Simulation summary

La4Pb3 (R-3, No. 148) by r2SCAN (remark: doubtful; without LO-TO splitting) → highest phonon wavenumber at q = 0 (without LO–TO splitting) 124 cm^-1
beta-dimolybdenum nitride, +2.4% axial strain in the [110] direction by SCAN → volume 12.0 Å³ per atom; vs experimental value: unstrained Mo2N (I41/amd): volume = 11.76 Å³/atom (diffraction)
Ca3SeTe2 (P-3m1), on the lattice of Ca3STe2 by rSCAN → theoretical direct band gap 2.813 eV
Cu2ZnGeTe3Se (Cm, No. 8), P1 ordering, 50% unlike pairs by SevenNet-l3i5 (machine-learned potential) → volume 26.5 Å³ per atom
PtAu5 (C2/m, No. 12) by PBEsol → D(E) averaged from about 0.2 eV below to about 0.2 eV above EF 0.359 states/eV per atom
Li2BaCd2Ge2 (R-3m, No. 166) by AM05 → D(E) averaged from about 0.2 eV below to about 0.2 eV above EF 0.255 states/eV per atom
In2Ga2SSe3 (Pm, No. 6), ε_biax = -2.4% in the (001) plane by EV93 → theoretical VBM–CBM gap 1.71 eV
GeSe3 (P21/m), -1.6% biaxial strain in the (001) plane by r2SCAN+rVV10 → lattice parameter a 5.554 Å, lattice parameter b 3.851 Å, c 9.399 Å, D_calc 5.315 g/cc, mean NN distance 2.399 Å, minimum distance from Ge to its nearest neighbors 2.597 Å; vs experimental value: unstrained GeSe3 (amorphous): density = 4.355 g/cm³ (293 K)
Na2AgF3 (P-3m1, No. 164) by r2SCAN → volume 12.8 Å³ per atom
Mn2OsSi (F-43m, No. 216) by WC → formation energy from the elements -0.32 eV/atom
Li3TaO4 (I-43m) by MGGAC → theoretical direct band gap 5.237 eV; vs experimental value: Li3TaO4 (alloy, Fm-3m): smallest direct gap = 4.95 eV (diffuse reflectance)
CsAsH (C2/m, No. 12) by PET-MAD-S 1.6 (machine-learned potential) → Hill-averaged shear modulus GH 6.68 GPa, VRH-averaged elastic modulus E 16.72 GPa, Poisson's ratio from the Hill-averaged bulk and shear moduli 0.252, longitudinal wave speed cL in a polycrystal 2.259 km s⁻¹, speed of sound (shear waves, polycrystal) 1.301 km s⁻¹, θD^el 139.5 K
KS (dipotassium disulfide) (P-62m, No. 189) by r2SCAN → volume 30.5 Å³ per atom
KRuO3 (Pm-3m, No. 221) by r2SCAN → D_calc 5.375 g/cc, mean NN distance 2.097 Å, lattice parameter a 3.874 Å, mean K-site bond distance (CN = 3) 2.739 Å
C4H8N10O8 (P-1, No. 2), ε_biax = -1.5% in the (001) plane by r2SCAN+D3(BJ) → theoretical direct band gap 2.912 eV
HfTi2VO8 (C222, No. 21), ε_biax = +0.8% in the (100) plane by r2SCAN → longest V–X distance (X = first-shell neighbor) 1.973 Å, out-of-plane strain ε⊥ for the (100) orientation -0.914 %
MgCdZn4Te6 (P3m1, No. 156) by HSE06 → formation energy from the elements -0.66 eV/atom
PuGe2 (P6/mmm, No. 191) by rMS-RPBEl (remark: not the ground state) → volume 20.5 Å³ per atom; vs experimental value: PuGe2 (I41/amd): volume = 19.36 Å³/atom (diffraction)
Co3As (Pm-3n, No. 223) by SevenNet-0 (machine-learned potential) → frequency of the lowest Γ-point optical mode (negative values denote imaginary frequencies) -94.62 cm^-1
Mg5Zr3 (I4/mmm), -4.5% biaxial strain in the (001) plane, other dimensions held by LDA → D(E) averaged from about 0.2 eV below to about 0.2 eV above EF 0.876 states/eV per atom
TiMo2Se6 (P3m1, No. 156), shear strain of +5.4% between the [1-100] and [11-20] directions by r2SCAN+D3(BJ) → D(E) averaged from about 0.2 eV below to about 0.2 eV above EF 0.130 states/eV per atom, strain energy per atom 10.85 meV per atom, shear stress 3.113 GPa
B2PAs (I-42d, No. 122), +0.8% axial strain in the [001] direction by PBEsol → electron band mass 0.30 m_e
MnPdP (P-62m, No. 189), parallel spin alignment by LDA → D(E) averaged from about 0.2 eV below to about 0.2 eV above EF 0.648 states/eV per atom, spin polarisation of the electronic states near the Fermi level -59.17 %, largest local magnetic moment (spin contribution) 2.440 Bohr magnetons
Ba2CaSe3 (P-3m1, No. 164) by PBEsol → electron band mass 0.39 m_e
CsKSe (P4/nmm, No. 129), at the lattice parameters of CsTlSe by rMS-RPBEl → electron band mass 0.32 m_e
Ni2BrCl3 (P-1, No. 2), P-1 ordering, 43% unlike pairs by MS1 (remark: doubtful: it includes the strain energy of another functional's geometry) → formation energy from the elements -0.49 eV/atom
VCl3 (vanadium trichloride), sheet by r2SCAN → ionization potential 6.64 eV
HfNb2Si3Ge3 (C2, No. 5) by SOGGA11 → volume 16.5 Å³ per atom
Sc2InSe (P6_3/mmc, No. 194) by r2SCAN → volume 22.6 Å³ per atom
Pb5S2SeTe2 (C2/m, No. 12) by PET-OMat-S (machine-learned potential) → frequency of the lowest Γ-point optical mode (negative values denote imaginary frequencies) -28.95 cm^-1
Na2AgAuSe2 (P-6m2, No. 187), at the lattice parameters of Na2AgAuTe2 by HSE06 → theoretical VBM–CBM gap 0.00 eV
C6H2B2Cl2Se4 (P-1, No. 2), ε_biax = -3% in the (001) plane by r2SCAN+D3(BJ) → theoretical VBM–CBM gap 3.10 eV